DFT results

formula & symmetry & case & theory & remark & result & expt. \\
\hline
Ca$_3$In$_3$O$_{14}$Sn$_2$V & P321, No. 150 & - & GGA-PBEsol & - & calculated direct band gap 1.453 eV & - \\
AsITe & P2$_1$/m, No. 11 & +2.4% biaxial strain parallel to (100), zero out-of-plane strain & GW (G0W0@r2SCAN) & - & calculated direct band gap 1.492 eV & - \\
Ga$_5$In$_3$S$_3$Se$_5$ & P3m1, No. 156 & P = 0.5 GPa & AK13 & - & calculated direct band gap 1.951 eV & - \\
Mg2TiO4 & Imma & on the lattice of Mg2SiO4 & GGA-PBEsol & - & calculated direct band gap 3.646 eV & - \\
Ba$_3$In$_2$O$_5$Se & P4/mmm, No. 123 & - & HSE06 & - & calculated direct band gap 1.569 eV & - \\
Ga$_2$Se$_2$Te & P1, No. 1 & (001)-plane biaxial strain: +1.2% & HSE06 & - & calculated direct band gap 2.005 eV & - \\
C$_4$F$_6$ & R-3m, No. 166 & (0001)-plane biaxial strain: +3% & HISS & - & calculated direct band gap 8.552 eV & - \\
C$_{15}$H$_{26}$O$_3$S & P1, No. 1 & - & LDA & - & calculated direct band gap 4.236 eV & - \\
Cs2CdZnF6 & Fm-3m & - & HSE06 & - & calculated direct band gap 5.624 eV & - \\
wurtz-kesterite Ag$_2$S$_4$SiZn & - & P = 1.5 GPa & r2SCANh & - & calculated direct band gap 3.085 eV & Ag2S4SiZn (monoclinic, Pc) at ambient pressure: band gap = 3.28 eV (direct) \\
cubic BaO$_3$Zr & Pm-3m, No. 221 & (110)-plane biaxial strain: -2% & HISS & - & calculated direct band gap 5.689 eV; hole eff. mass (directional harmonic avg.) 1.183 m0 & unstrained BaO3Zr (cubic perovskite, Pm-3m): smallest direct gap = 4.89 eV (UV-visible transmittance) \\
Br$_2$HTl & I4/mcm, No. 140 & - & WC & - & calculated direct band gap 2.237 eV & - \\
STe$_2$Zn$_3$ & C222, No. 21 & -2.25% biaxial strain parallel to (001), zero out-of-plane strain & HSE06 & - & calculated direct band gap 1.360 eV; E$_{strain}$ 11.10 meV/atom; average of the two in-plane principal stresses (tension taken as positive) -3.366 GPa & - \\
Cd$_4$SSe$_2$Te & P-4m2, No. 115 & - & LDA & - & calculated direct band gap 0.254 eV & - \\
RuAsS & P21 & on the lattice of RuAsSe & GGA-PBEsol & - & calculated direct band gap 1.078 eV & - \\
As$_3$BiSe$_6$ & P2$_1$/m, No. 11 & +1.5% biaxial strain parallel to (001), zero out-of-plane strain & B3LYP & - & calculated direct band gap 1.712 eV & - \\
CdZnPbO4 & P2/m & on the lattice of CdZnSnO4 & HSE06 & - & calculated direct band gap 1.600 eV; median optical transition energy E$_{med}$ 8.413 eV & - \\
Cu$_4$SSb$_4$Se$_3$Te$_4$ & Pm, No. 6 & - & HSE06+D3(BJ) & - & calculated direct band gap 0.885 eV & - \\
Pb$_2$SrTe$_3$ & P-3m1, No. 164 & - & HSE12s & - & calculated direct band gap 1.665 eV; median optical transition energy E$_{med}$ 3.314 eV & - \\
α-rhombohedral B & - & - & HSE06 & - & calculated direct band gap 2.504 eV & B (amorphous): smallest direct gap = 2.08 eV (298 K, onset of direct absorption, tentative assignment, 0.37 um film, optical absorption) \\
Cd$_6$Se$_5$Te & P1, No. 1 & - & HSE06 & doubtful & calculated direct band gap 1.044 eV & - \\
Mg4SiGe3P2As6 & P1 & +1.5% uniaxial strain along [001] & EV93 & - & calculated direct band gap 1.548 eV & - \\
As$_4$Ga$_6$InSb$_3$ & Cm, No. 8 & - & HSE06 & - & calculated direct band gap 0.394 eV & - \\
Cl$_8$OPSb & Pnma, No. 62 & P = 0.5 GPa & rev-vdW-DF2 & - & calculated direct band gap 1.871 eV & - \\